Crystal  Space group  Case  Theory  Remark  Result  experimental value
SnGeSi4(11-20)  P3m1  4.0 Å film, hydrogen-capped  SCAN  -  ionization energy 5.23 eV  -
MnNiSeTe  P3m1  P substituting for Te, 25% P  DFT-PBEsol  -  density of states within about 0.4 eV of the Fermi level 0.655 states/eV per atom; spin polarisation near the Fermi level 5.92 %; net spin moment of the cell 12.11 μB; largest spin moment on one atom 3.447 μB  -
ordered Mg0.5Cd0.5Te(11-20)  R3m  9.3 Å film  DFT (LDA)  -  electron affinity 4.08 eV  -
beta-PbO  Pbcm  neutral Cu interstitial (Cu_i), 32-atom cell, Pb-rich  DFT (LDA)  doubtful: it includes the strain energy of another functional's geometry  formation energy 1.92 eV  -
HfSeTe  P3m1  -  PBE+D3(BJ)  -  lattice constant a 3.792 Å; lattice constant c 6.363 Å; density 8.068 g/cm³; mean distance to the nearest neighbour 2.734 Å; mean spacing of the layers 6.363 Å  -
α-Ta(110)  -  7.0 Å film  DFT-PBEsol  -  surface energy 2.62 J/m2  Ta (Im-3m): mean surface energy = 2.5 J/m² (solid at melting point)
NbTi2N3(001)  I4/mmm  6.4 Å film  DFT-PBEsol  -  surface energy 1.59 J/m2  -
Al6AgAuLa2  Cmm2  Cd replacing Al (CdAl) (next to 1 Ag and 4 Al), 1 in 18  RPBE  doubtful: it includes the strain energy of another functional's geometry  substitution energy 0.70 eV  -
GaSb  I-4m2  -  DFT-r2SCAN  -  lattice constant a 5.465 Å; lattice constant c 3.135 Å; density 6.792 g/cm³; mean distance to the nearest neighbour 2.843 Å; shortest distance between two atoms 2.843 Å  GaSb (zincblende, F-43m): density = 5.6 g/cm³ (300 K)
sinoite (Si2N2O)  -  neutral O monovacancy (VO), 40-atom cell  HSE06@PBE  -  computed widest gap near the Fermi level 5.736 eV; computed gap between filled and empty levels 5.736 eV  -
InTe-II(001)  -  6.3 Å film  rVV10  -  surface energy 0.30 J/m2  -
ordered WGe0.5Si1.5  Amm2  -  DFT-PBE  doubtful  density of states within about 0.2 eV of the Fermi level 0.109 states/eV per atom  -
ordered ZrGe0.5Si0.5O4  I-4  Hf replacing Zr (HfZr) (site 2 of 2), 1 in 4  DFT-PBEsol  doubtful: it includes the strain energy of another functional's geometry  substitution energy -0.29 eV  -
NiAs-type CrSb(11-20)  P63/mmc  3.9 Å film  DFT-PBEsol  -  net magnetic moment 1.50 μB/atom  -
Nb2YLaO8  P2  -  DFT-PBEsol  -  hole mass (harmonic mean over directions) 1.879 m_e; energy of mixing from YNbO4 and LaNbO4 in the P2/c structure 11.92 meV/atom  -
Sc2YLaO6(010)  Cm  6.8 Å film  DFT-PBEsol  -  ionization energy 4.42 eV  -
CdSnPbCl6  P312  -  DFT-r2SCAN  doubtful: it includes the strain energy of another functional's geometry  formation energy -1.23 eV/atom  -
Pb3SnPd8Ge4  Cm  -  DFT (LDA)  -  formation energy -0.42 eV/atom  -
ZnAgPt2  Pmmm  Mg replacing Ag (MgAg), under +1% of biaxial strain in the (100) plane ({100} on the underlying tetragonal axes), 1 in 8  vdW-DF-C09  -  density of states within about 0.4 eV of the Fermi level 0.345 states/eV per atom  -
VTiW2O8  Immm  neutral Ti on the W site (Ti_W), 36-atom cell  DFT-r2SCAN  not the ground state  density of states within about 0.4 eV of the Fermi level 0.289 states/eV per atom; spin polarisation near the Fermi level 58.33 %; net spin moment of the cell 8.931 μB; largest spin moment on one atom 1.675 μB  -
VAlC2(11-20)  R3m  8.1 Å film  DFT (LDA)  doubtful: it includes the strain energy of another functional's geometry  surface energy 2.32 J/m2  -
TiTa2C3  Immm  -  DFT-PBE  -  volume 10.9 Å³/atom  -
CoNi3Al4  Im-3m  -  MEAM (force field)  -  volume 11.9 Å³/atom  -
orthorhombic GeS  -  2D form, 3 layers  DFT (LDA)  -  electron affinity 3.78 eV  GeS (Pnma): electron affinity = 4.11 eV (photoemission ionisation energy minus band gap)